Calculated properties

We ran DFT-PBE on PdPtGeSi (Pm, No. 6) ((1+1) SL) and found that its formation energy is -0.5 eV atom⁻¹.
When ScTlSe2 (R-3m, No. 166) is calculated with PET-OMat-S (machine-learned potential), the formation energy is -1.3 eV atom⁻¹.
We ran TPSS on AuPbO2 (P63/mmc, No. 194) (remark: doubtful: it includes the strain energy of another functional's geometry) and found that its formation energy is -0.5 eV atom⁻¹.
When Pb4GeCSn2 (P3m1, No. 156) ((1+1) SL) is calculated with rSCAN (remark: doubtful: it includes the strain energy of another functional's geometry), the formation energy is 0.6 eV atom⁻¹.
When TaNbCS (Imm2, No. 44) is calculated with PBE+rVV10L (remark: doubtful: it includes the strain energy of another functional's geometry), the formation energy is -0.7 eV atom⁻¹.
We ran PBE+D3(BJ) on magnesium germanium arsenide (I-42d, No. 122) and found that its formation energy is -0.2 eV atom⁻¹.
We ran DFT-PBE on Cd4BiAsCl2 (P3m1) (1 + 1 superlattice) and found that its formation energy is -0.3 eV atom⁻¹.
When an isolated sheet of vanadium disulfide is calculated with DFT-r2SCAN (remark: doubtful: it includes the strain energy of another functional's geometry), the formation energy is -1.0 eV atom⁻¹.
When CoCuAs2P2 (P1, No. 1) ((4+4) SL) is calculated with DFT (LDA), the formation energy is -0.2 eV atom⁻¹.
When Co2Pt2CuNi (Pmm2, No. 25) ((1+1) SL) is calculated with DFT-PBEsol, the formation energy is 0.0 eV atom⁻¹.
We ran DFT-PBEsol on Mo6SiGe (Pm-3) (1 + 1 superlattice) (remark: doubtful: it includes the strain energy of another functional's geometry) and found that its formation energy is -0.3 eV atom⁻¹.
We ran DFT-PBE on Mn2NiCuBiSb (Pmm2, No. 25) ((1+1) SL) (remark: doubtful: it includes the strain energy of another functional's geometry) and found that its formation energy is 0.1 eV atom⁻¹.
When Cd2ZnSe2Te (Imm2, No. 44) is calculated with SevenNet-0 (machine-learned potential), the formation energy is -0.6 eV atom⁻¹.
When CoNiTa4 (P4/mmm) (1 + 1 superlattice) is calculated with revTPSS (remark: doubtful: it includes the strain energy of another functional's geometry), the formation energy is 0.4 eV atom⁻¹.
When Sn2Ge2SSe2Te (Pm, No. 6) ((2+2) SL) is calculated with DFT (LDA), the formation energy is -0.3 eV atom⁻¹.
We ran revTPSS on TiVSi2 (Immm) (remark: doubtful: it includes the strain energy of another functional's geometry) and found that its formation energy is -0.5 eV atom⁻¹.
When PdAu (P-6m2) is calculated with DFT (LDA), the formation energy is 0.0 eV atom⁻¹.
We ran DFT-PBE on Sn2Si2CGe3 (Pmm2) and found that its formation energy is 0.3 eV atom⁻¹.
When TiMoSe4 (P-6m2) is calculated with r2SCAN+D3(BJ), the formation energy is -0.9 eV atom⁻¹.
When CsSnI2Br perovskite (P4/mmm, No. 123) is calculated with PET-OMat-S (machine-learned potential), the formation energy is -1.2 eV atom⁻¹.
When Y2PtAuZn2 (P4mm, No. 99) ((1+1) SL) is calculated with PET-OMAD-S (machine-learned potential), the formation energy is -0.7 eV atom⁻¹.
We ran PET-OMat-S (machine-learned potential) on Heusler TiCo2Sn (Fm-3m) and found that its formation energy is -0.4 eV atom⁻¹. Measurements on TiCo2Sn (Fm-3m) find a formation enthalpy of -154 kJ/mol (powder, 298 K, high-temperature direct synthesis calorimetry).
When Sc2NbVSi4 (Pm, No. 6) ((2+2) SL) is calculated with DFT-PBE, the formation energy is -0.7 eV atom⁻¹.
We ran DFT-r2SCAN on LiSbSe2 (Pmmn, No. 59) and found that its formation energy is -0.7 eV atom⁻¹.
When CdZnSSe (R3m, No. 160) is calculated with PBE+D3(BJ), the formation energy is -0.7 eV atom⁻¹.
We ran DFT-PBE on Al3Ga3Sb2As4 (Pc, No. 7) ((2+2) SL) and found that its formation energy is -0.3 eV atom⁻¹.
We ran MACE-MPA-0 (machine-learned potential) on a sheet of PbSb2Te4 (remark: doubtful: it includes the strain energy of another functional's geometry) and found that its formation energy is -0.2 eV atom⁻¹.
We ran DFT (LDA) on an isolated sheet of SnZnSe2 and found that its formation energy is -0.3 eV atom⁻¹.
When MoWTe2Se2 (P3m1, No. 156) ((2+2) SL) is calculated with rev-vdW-DF2, the formation energy is -0.3 eV atom⁻¹.
When tantalum diarsenide (I4/mmm, No. 139) is calculated with PET-OMAD-S (machine-learned potential), the formation energy is -0.3 eV atom⁻¹.
When WRe3 (P-6m2) is calculated with PET-OMAD-S (machine-learned potential), the formation energy is 0.1 eV atom⁻¹.
When TiWSeS (P3m1, No. 156) is calculated with DFT-PBE, the formation energy is -0.5 eV atom⁻¹.